Computed values

Q: What does PET-OMAD-S (machine-learned potential) give for tetragonal AgCl2Na (P4/mmm, no. 123)?
A: The Voigt–Reuss–Hill shear modulus is 13.57 GPa, the VRH Young's modulus is 36.75 GPa, the maximum zone-centre phonon frequency ω_max of the modelled cell is 215.1 cm-1, the mixing energy relative to AgCl and NaCl in the Fm-3m structure is -1.479 meV atom⁻¹, the Hill-averaged Poisson ratio is 0.354 and the vL (polycrystal) is 3.866 km/s.

Q: What does PET-MAD-S 1.6 (machine-learned potential) give for HfWC (P3m1)?
A: The Voigt–Reuss–Hill shear modulus is 111.0 GPa, the VRH Young's modulus is 287.4 GPa, the elastic stiffness coefficient c11 is 416.6 GPa, the elastic stiffness coefficient c12 is 124.8 GPa, the elastic stiffness coefficient c13 is 147.6 GPa and the elastic stiffness coefficient c33 is 432.0 GPa.

Task: estimate the PET-OMAD-S (machine-learned potential) result for orthorhombic Ag2O3Si (Cmcm, no. 63).
Answer: Voigt–Reuss–Hill shear modulus 27.70 GPa, VRH Young's modulus 73.57 GPa, Hill-averaged Poisson ratio 0.328, vL (polycrystal) 4.360 km/s, transverse wave speed cT in a polycrystalline solid 2.207 km/s and Debye temperature ΘD from the average sound velocity 304.2 K

Task: estimate the PET-OMat-S (machine-learned potential) result for tetragonal Ga2NbRu (I-4m2, no. 119).
Answer: Voigt–Reuss–Hill shear modulus 30.50 GPa, VRH Young's modulus 86.07 GPa, elastic stiffness coefficient c11 186.3 GPa, elastic stiffness coefficient c12 169.3 GPa, elastic stiffness coefficient c13 133.3 GPa and elastic stiffness coefficient c33 208.5 GPa

Task: estimate the PET-OMAD-S (machine-learned potential) result for orthorhombic SiSn (Imm2, no. 44).
Answer: Voigt–Reuss–Hill shear modulus 23.63 GPa, VRH Young's modulus 61.74 GPa, Hill-averaged Poisson ratio 0.306, Vickers hardness (empirical model) 3.569 GPa, vL (polycrystal) 4.432 km/s and transverse wave speed cT in a polycrystalline solid 2.343 km/s

Q: What does PBEsol give for 2H-CSi (+0.8% biaxial strain in the (11-20) plane)?
A: The Voigt–Reuss–Hill shear modulus is 182.6 GPa, the VRH Young's modulus is 425.3 GPa, the energy difference ΔE with respect to the unstrained lattice is 2.133 meV atom⁻¹, the mean in-plane normal stress in the tension-positive convention is 4.340 GPa and the Hill-averaged Poisson ratio is 0.165.
Measurements on unstrained CSi (phase not stated) find a shear modulus of 192 GPa (ceramic, armour-grade tile, density 3.154 g/cm3, ultrasonic). Measurements on unstrained CSi (α, P63mc) find a Young's modulus of 490 GPa (single crystal, whisker, tensile modulus along whisker axis) and a Poisson's ratio of 0.16 (ceramic, sintered).

Task: estimate the MACE-MPA-0 (machine-learned potential) result for ZrNbMo2 (Fm-3m).
Answer: Voigt–Reuss–Hill shear modulus 24.99 GPa, VRH Young's modulus 72.04 GPa, elastic stiffness coefficient c11 340.5 GPa, elastic stiffness coefficient c12 138.6 GPa, elastic stiffness coefficient c44 4.32 GPa and Hill-averaged Poisson ratio 0.442

Q: What does PET-OMAD-S (machine-learned potential) give for tetragonal HfO4Zr (I41/a, no. 88)?
A: The Voigt–Reuss–Hill shear modulus is 76.68 GPa, the VRH Young's modulus is 201.7 GPa, the elastic stiffness coefficient c11 is 458.3 GPa, the elastic stiffness coefficient c12 is 120.3 GPa, the elastic stiffness coefficient c13 is 60.74 GPa and the elastic stiffness coefficient c33 is 292.6 GPa.

Q: What does PBE give for rock-salt PbSe (Fm-3m)?
A: The Voigt–Reuss–Hill shear modulus is 27.43 GPa, the VRH Young's modulus is 68.88 GPa, the elastic stiffness coefficient c11 is 116.3 GPa, the elastic stiffness coefficient c12 is 12.35 GPa and the elastic stiffness coefficient c44 is 17.35 GPa.
In experiments on it, the shear modulus is 26.2 GPa (isotropic average of measured elastic constants), the Young's modulus is 66.9 GPa (clausthalite), the C11 is 123.7 GPa (300 K), the C12 is 19.8 GPa (rock salt, 195.8 K) and the C44 is 16 GPa (cubic).

Q: What does PET-OMAD-S (machine-learned potential) give for CaWO4 (I41/a)?
A: The Voigt–Reuss–Hill shear modulus is 28.38 GPa, the VRH Young's modulus is 76.34 GPa, the elastic stiffness coefficient c11 is 143.0 GPa, the elastic stiffness coefficient c12 is 69.64 GPa, the elastic stiffness coefficient c13 is 47.53 GPa and the elastic stiffness coefficient c33 is 127.9 GPa.
In the lab, it shows a shear modulus of 37.18 GPa (tetragonal, 295 K, Hill average of single-crystal elastic constants), a Young's modulus of 96 GPa, a C11 of 152.3 GPa (1.5 K, ultrasound velocities), a C12 of 61 GPa (scheelite, single crystal, 298 K), a C13 of 50.4 GPa (single crystal, 293 K) and a C33 of 130.2 GPa (300 K, ultrasound velocities).

Task: estimate the PET-OMAD-S (machine-learned potential) result for Heusler InPd2Sc (Fm-3m, no. 225).
Answer: Voigt–Reuss–Hill shear modulus 37.77 GPa, VRH Young's modulus 103.0 GPa, elastic stiffness coefficient c11 147.7 GPa, elastic stiffness coefficient c12 114.2 GPa, elastic stiffness coefficient c44 64.60 GPa and Hill-averaged Poisson ratio 0.363

Task: estimate the PET-OMAD-S (machine-learned potential) result for trigonal BaGaGeH (P3m1, no. 156).
Answer: Voigt–Reuss–Hill shear modulus 30.54 GPa, VRH Young's modulus 74.86 GPa, elastic stiffness coefficient c11 104.5 GPa, elastic stiffness coefficient c12 28.18 GPa, elastic stiffness coefficient c13 26.23 GPa and elastic stiffness coefficient c33 56.67 GPa